DFT results

Zn2Hg4STe5 in P3m1, No. 156
functional: PBEsol
formation energy per atom: -0.23 eV/atom

In5As3S3 in Pmm2, No. 25
functional: r2SCAN+D4
formation energy per atom: -0.54 eV/atom

barium calcium tungsten oxide in C2/m, No. 12
functional: HSE06
formation energy per atom: -2.85 eV/atom

D019 Ni3In
functional: LDA
formation energy per atom: -0.12 eV/atom
observed: formation enthalpy = -46.93 kJ/mol (298.15 K, experimental value quoted from Schmid)